Calculations on IrYF6 in R-3, no. 148 with HSE06 hybrid DFT yield a theoretical direct band gap of 4.458 eV.
With mBEEF, we obtain for strontium orthostannate in P2_1/c, no. 14 (+1.6% uniaxial strain along [010], other dimensions held) a theoretical direct band gap of 3.013 eV. Experiment gives unstrained Sr2SnO4 (Cmce) an optical gap of 4.6 eV (roughly, at an unstated temperature, by optical absorption).
With MS2, we obtain for C10H12N2O8S2 in P-1 a theoretical direct band gap of 3.840 eV.
With OFR2, we obtain for Sc2SeTe2 in R3m, no. 160 (-2.4% biaxial strain in the (0001) plane) a theoretical direct band gap of 1.103 eV.
With DFT (PBEsol), we obtain for LaAuSe2 in Pc, no. 7 (on the lattice of LaAuS2) (remark: doubtful: a control may not isolate what it is meant to, or may not be quite as described) a theoretical direct band gap of 1.253 eV.
With HSE06@PBE, we obtain for a sheet of Sn3S4Se2 (+0.75% biaxial strain in its plane) a theoretical direct band gap of 1.757 eV.
With DD-r2SCANH, we obtain for C10H16O5 in P1, no. 1 (at 2 GPa) a theoretical direct band gap of 9.654 eV.
Calculations on cubic zinc peroxide (+1% uniaxial strain along [110]) with HSE06 hybrid DFT yield a theoretical direct band gap of 4.508 eV and a median energy of optical transitions of 11.91 eV.
With HSE06 hybrid DFT, we obtain for 2H-copper aluminum oxide in P6_3/mmc, no. 194 (+4.5% shear strain between [1-100] and [0001]) a theoretical direct band gap of 3.996 eV, a total energy per atom referenced to zero strain of 2.209 meV atom⁻¹ and a shear stress τ of 1.571 GPa.
Calculations on PbZrN2 in R-3m, no. 166 with GW (G₀W₀@HSE06) yield a theoretical direct band gap of 1.704 eV.
Calculations on Ag2CdSiS3Te in Cm (+1.6% biaxial strain in the (001) plane) with HSE03 yield a theoretical direct band gap of 1.475 eV.
Calculations on InWN3 in Pmc2_1, no. 26 (on the lattice of YWN3) with SG4 yield a theoretical direct band gap of 0.849 eV.
Calculations on Al2SeS in Cm, no. 8 with DD-r2SCANH yield a theoretical direct band gap of 3.659 eV.
Calculations on Si3P4 in P-43m, no. 215 (on the lattice of Si3As4) with SCAN yield a theoretical direct band gap of 1.082 eV.
Calculations on Ga2SeS in Cm with r2SCAN+D3(BJ) yield a theoretical direct band gap of 2.192 eV.
Calculations on C11H15CuCl2N2O2 in P1, no. 1 with HSE06+D3(BJ) yield a theoretical direct band gap of 1.531 eV and a hole effective mass (harmonic mean over directions) of 3.507 mₑ.